GeMg2N4Sn (No. 7) by SevenNet-0 (machine-learned potential) -> volume 13.2 Å³ per atom
ordered Zr0.5Ti0.5O2 (No. 12), (100) face, 15.2 Å thin film by DFT-PBEsol -> ionization potential 6.03 eV
full-Heusler Co2FeGe, Fe_Co (q = 0) defect, 32 atoms/cell by DFT-PBEsol -> largest spin moment on one atom 2.775 μB
gamma-N4Si3 (No. 227) by MACE-MPA-0 (machine-learned potential) -> energy of formation -1.02 eV per atom [observed: formation enthalpy = -776 kJ/mol (powder, oxide melt drop solution calorimetry)]
CuPt-ordered In0.5Ga0.5P (No. 160), Ga_In (q = 0) defect, 28-site supercell, all Δμ = 0 relative to the elemental phases by DFT (LDA) (remark: doubtful: it includes the strain energy of another functional's geometry) -> defect formation energy -0.42 eV
Cu2S (P43212) by DFT-r2SCAN -> calculated band gap 0.90 eV [observed: Cu2S (chalcocite, P21/c): band gap = 1.2 eV (direct)]
PtS2 (No. 164), two-dimensional crystal, 4 layers thick by DFT-HSE06 -> ionization potential 5.75 eV
IrO2 (No. 136), H_i (q = 0) defect, 24 atoms/cell by DFT-PBE -> density of states within about 0.4 eV of the Fermi level 0.438 states/eV per atom
As2Ru2Sr (No. 139), (100) face, 4.2 Å thin film by DFT-PBEsol -> surface energy 1.53 J/m²
AsClCuSc (No. 160), two-dimensional crystal, 3 layers thick by DFT (LDA) -> cleavage energy 0.24 J/m²
AuLiO4Sc2 (No. 12) by DFT-PBE -> density 5.460 g/cm³, mean distance to the nearest neighbour 1.993 Å, mean distance from Li to its 2 nearest neighbours 1.898 Å
delafossite AgAlO2 (No. 166), (11-20) face, 8.6 Å thin film by DFT (LDA) -> electron affinity 4.11 eV